Simulation summary

When Cr3Si (Pm-3n) is measured, the volume is 11.81 Å³/atom (diffraction). r²SCAN predicts that Cr3Si [Pm-3n] has a volume of 11.5 Å³ per atom.
r²SCAN+U gives Ba3Bi2MnO9 [P-3m1, trigonal] a volume of 14.8 Å³ per atom.
r²SCAN predicts that BaSr3F8 [Pm-3m] has a volume of 17.1 Å³ per atom.
When RbCuPdF5 (Pnma) is measured, the volume is 16.70 Å³/atom (diffraction). r²SCAN+U predicts that RbCuPdF5 [Pnma, orthorhombic] has a volume of 15.1 Å³ per atom.